Simulation summary

Within HSE06 hybrid DFT, Sn2SiC (P3m1) (+2% uniaxial strain along [0001], other dimensions held) is found to have a density of states within about 0.2 eV of the Fermi energy of 0.100 states/eV per atom, an E_strain of 5.313 meV per atom and a longitudinal stress in uniaxial tension (+) or compression (−) of 3.962 GPa. Within r2SCAN meta-GGA, La2Rh (P-3m1) is found to have an average volume per atom of 34 Å³ per atom. monoclinic Ag4Ga4Sc3Zr (C2/m, #12) was studied in PET-OMat-S (machine-learned potential), where its isotropic shear modulus μ (Hill approximation) equals 40.97 GPa, its polycrystalline Young's modulus (Hill) equals 105.7 GPa, its largest normal-mode wavenumber at the simulation cell's Brillouin-zone center equals 242.9 cm^-1, its ScAgGa–ZrAgGa mixing energy (P63/mmc endmembers as reference) equals 0.869 meV per atom, its Poisson's ratio ν_H in the Hill approximation equals 0.290 and its speed of sound (longitudinal, polycrystalline) equals 4.474 km/s. rhombohedral AuCuSr2 (R3m, #160) was studied in MACE-MPA-0 (machine-learned potential), where its min. optical phonon freq. at Γ (imag. as negative) equals 71.23 cm^-1. FrKAg2Te2 (P-3m1) was studied in r2SCAN meta-GGA, where its average volume per atom equals 35 Å³ per atom. Within r2SCAN+rVV10, monoclinic BaNiO4Sr2 (C2/c, #15) (pressurized to 5 GPa) is found to have a maximum site-projected spin moment of 1.362 μ_B. Within optB86b-vdW, hexagonal B6HfTi2 (P6/mmm, #191) is found to have a density of states within about 0.2 eV of the Fermi energy of 0.139 states/eV per atom. Within r2SCAN meta-GGA, trigonal Au3O (P-31m, #162) is found to have a density of states within about 0.2 eV of the Fermi energy of 0.234 states/eV per atom. tetragonal AlInLa6Zn4 (I4/mmm, #139) was studied in DFT (PBEsol), where its min. optical phonon freq. at Γ (imag. as negative) equals 30.55 cm^-1. Within mBEEF, tetragonal GeTaTi (P4/nmm, #129) is found to have a density of states within about 0.2 eV of the Fermi energy of 0.521 states/eV per atom. tetragonal Ba4Br3H4I (I4mm, #107) was studied in DD-r2SCANH, where its calculated E_g (direct) equals 5.117 eV. orthorhombic MoNbTa (Imma, #74) was studied in DFT (PBEsol), where its min. optical phonon freq. at Γ (imag. as negative) equals 125.8 cm^-1, its electron-phonon coupling constant λ equals 0.315 and its mean free path of electrons at 300 K equals 8.780 nm. monoclinic Ba2PbSrTe4 (P2/m, #10) was studied in DFT (PBEsol), where its directionally averaged hole effective mass (harmonic mean) equals 0.536 mₑ, its isotropic shear modulus μ (Hill approximation) equals 19.31 GPa, its polycrystalline Young's modulus (Hill) equals 49.07 GPa, its Poisson's ratio ν_H in the Hill approximation equals 0.271 and its speed of sound (longitudinal, polycrystalline) equals 3.237 km/s. tetragonal As2LiSb (I-42d, #122) was studied in MACE-MPA-0 (machine-learned potential), where its average volume per atom equals 27 Å³ per atom. Within r2SCAN meta-GGA, kotulskite (palladium monotelluride) (ε_biax = +1.2% in the (10-10) plane) is found to have a resistivity ρ at 300 K of 30 uOhm cm. As measured, unstrained PdTe (NiAs-type hexagonal, P63/mmc) has a resistivity of 61.7 μΩ cm (single crystal, 300 K, four-probe resistivity). Within DFT-LDA, monoclinic HgMgSSe2Zn (Cc, #9) (remark: doubtful: it includes the strain energy of another functional's geometry) is found to have a formation energy from the elements of -0.7 eV atom⁻¹. Within PET-OMat-S (machine-learned potential), orthorhombic La2NiZn (Amm2, #38) is found to have a min. optical phonon freq. at Γ (imag. as negative) of 52.82 cm^-1. triclinic K2SSb2Se3 (P1, #1) was studied in DFT (PBEsol), where its conduction-band effective mass equals 0.37 mₑ. orthorhombic Br5ClK2V2 (Amm2, #38) (at the lattice parameters of Rb2V2Br5Cl) was studied in HSE06 hybrid DFT, where its avg. NN distance r_NN equals 2.814 Å and its mean distance between the potassium site and the 12 closest atoms equals 3.843 Å. rhombohedral Ba3CaSi8 (R32, #155) was studied in r2SCAN meta-GGA, where its formation energy from the elements equals -0.4 eV atom⁻¹. trigonal As2EuMg2 (P-3m1, #164) (ε_biax = -1% in the (0001) plane) was studied in HSE06 hybrid DFT (remark: doubtful), where its calculated electronic band gap equals 1.1 eV. tetragonal AgPt2Sc (I4/mmm, #139) was studied in r2SCAN+SOC, where its calculated electronic band gap equals 0.0 eV. orthorhombic yttrium sulfofluoride (Pnma, #62) was studied in HSE06 hybrid DFT, where its calculated electronic band gap equals 4.2 eV. orthorhombic CuP3Si2 (Imm2, #44) was studied in vdW-DF2, where its average volume per atom equals 19 Å³ per atom. rhombohedral S3Se2TeTi3 (R3, #146) (pressurized to 1.5 GPa) was studied in vdW-DF-C09, where its density of states within about 0.2 eV of the Fermi energy equals 0.343 states/eV per atom. hexagonal GdIr3Pt2 (P6/mmm, #191) was studied in MACE-MPA-0 (machine-learned potential), where its min. optical phonon freq. at Γ (imag. as negative) equals 31.04 cm^-1. Within DFT (PBEsol), CaSiSeO6 (P312) (on the lattice of CaGeSeO6) is found to have a min. optical phonon freq. at Γ (imag. as negative) of 171.0 cm^-1, an ε_∞ (isotropic average) of 3.715, an isotropically averaged refractive index n(λ → ∞) of 1.927 and a refractive index difference n_e − n_o of -0.241. orthorhombic C2MoSiW2 (Amm2, #38) was studied in MACE-MPA-0 (machine-learned potential), where its average volume per atom equals 12 Å³ per atom. Within HSE06 hybrid DFT, SrCa2Au (P4mm) is found to have a calculated electronic band gap of 0.0 eV. rhombohedral Ga5P3Sb2 (R3m, #160) (at the lattice parameters of In5P3Sb2) was studied in revTPSS, where its calculated electronic band gap equals 0.0 eV. SrMg4 (Fmmm) was studied in HSE12s, where its average volume per atom equals 30 Å³ per atom. Experimentally, SrMg4 (P63/mmc) has a volume of 30.15 Å³/atom (diffraction). tetragonal Ir2TaV5 (P-4m2, #115) was studied in HSE06 hybrid DFT, where its calculated electronic band gap equals 0.0 eV.